We ran WC on C (Ia-3) (remark: doubtful: it includes the strain energy of another functional's geometry) and found that its total energy with respect to the C2/m structure is 510.4 meV per atom.
We ran GFN1-xTB (tight binding) on SnGe4Si7 (Cm) and found that its bulk modulus K is 76 GPa.
We ran r²SCAN on Ba2IrO4 (I4/mmm) and found that its bulk modulus K is 127 GPa.
When MnZnS2 (P3m1) (ferromagnetic) is calculated with GGA-PBEsol, the largest single-site spin moment (m_max) is 4.262 Bohr magnetons.
When Zn2SbTi3O8 (R-3m) (+2% biaxial strain in the (10-10) plane) is calculated with r²SCAN, the lattice parameter c is 16.57 Å, the crystallographic density Dx is 5.291 g/cm³, the average distance from each atom to its closest neighbor is 2.051 Å, the shortest Sb–X distance (X in the first shell) is 2.263 Å, the longest Sb bond length in the first coordination shell is 2.276 Å and the ε⊥ (normal to the (10-10) plane) is -1.772 %.
We ran r2SCAN+rVV10 on Hf4PtSe5Te5 (P3m1) and found that its ΔHf is -1.08 eV atom⁻¹.
When NbAu4 (I4/m) is calculated with GGA-PBEsol, the density of states within about 0.2 eV of the Fermi energy is 0.919 states/eV per atom, the polycrystalline shear modulus in the Voigt-Reuss-Hill approximation is 31.85 GPa, the polycrystalline Young's modulus (Hill) is 90.51 GPa, the elastic stiffness c11 is 224.1 GPa, the elastic stiffness c12 is 176.4 GPa and the elastic stiffness c13 is 173.6 GPa.
When HfWTi2Si4 (Pmm2) (at 9 GPa) is calculated with PET-MAD-S 1.6 (machine-learned potential), the cell volume per atom is 14.6 Å^3/atom.
When Ta4CdC3 (P63/mmc) is calculated with PET-OMAD-S (machine-learned potential), the cell volume per atom is 13.1 Å^3/atom.
When FeNb2O6 (P4_2/mnm) is calculated with HSE, the cell volume per atom is 11.5 Å^3/atom. In the lab, FeNb2O6 (Pbcn) shows a volume of 11.47 Å³/atom (diffraction).
We ran r²SCAN on Ti8MnWCo2 (C2/m) (under +4.5% shear between [100] and [010]) and found that its density of states within about 0.4 eV of the Fermi energy is 1.204 states/eV per atom, its E_strain is 8.196 meV per atom and its shearing stress (τ) is 3.983 GPa.
We ran r²SCAN on inverse perovskite La3InN (biaxial ε∥ = +1.5%, (001) plane) and found that its crystallographic density Dx is 6.537 g/cm³, its average distance from each atom to its closest neighbor is 2.791 Å, its shortest La–X distance (X in the first shell) is 2.548 Å, its longest La bond length in the first coordination shell is 2.608 Å and its ε⊥ (normal to the (001) plane) is -0.822 %. In experiments on unstrained La3InN (cubic, Pm-3m), the density is 6.821 g/cm³ (calculated from X-ray lattice parameter).